Calculated properties

Cd1 In1 La1 Se2 Te1 (space group Pm) | r²SCAN | energy of formation -1.2 eV/atom
Ru1 S4 W3 (space group P$\bar{1}$) | r2SCAN+rVV10 (remark: doubtful: it includes the strain energy of another functional's geometry) | energy of formation -0.4 eV/atom
Rh1 Se2 Tl1 (space group R$\bar{3}$m) | PET-OMat-S (machine-learned potential) | energy of formation -0.4 eV/atom
Au1 Cu1 O1 (space group P2$_{1}$/m), (100) in-plane biaxial strain of +1%, no out-of-plane cell relaxation | HSE | mean distance to the nearest neighbour 1.940 Å | shortest distance from O to its first shell of neighbours 1.873 Å | longest distance from O to its first shell of neighbours 2.073 Å
ordered Sn$_{0.5}$Ge$_{0.5}$Se$_{0.5}$Te$_{0.5}$ (space group R3m) | r²SCAN | volume 28 Å³/atom
AgSbS2 (space group Pnma) | HSE | theoretical smallest direct gap 1.976 eV | hole mass (harmonic mean over directions) 1.383 m_e; vs experimental value: AgSbS2 (miargyrite, monoclinic, Cc): band gap 1.72 eV (powder, diffuse reflectance spectroscopy)
ordered Mg$_{0.5}$Zn$_{0.5}$S$_{0.5}$Se$_{0.5}$ (space group Pm), -0.8% (001) biaxial strain | N12 | mean electronic relative permittivity 5.125 | long-wavelength refractive index (mean over directions) 2.264
C1 N5 Ti3 W3 (space group P3m1) | r²SCAN | density of states within about 0.4 eV of the Fermi level 0.426 states/eV per atom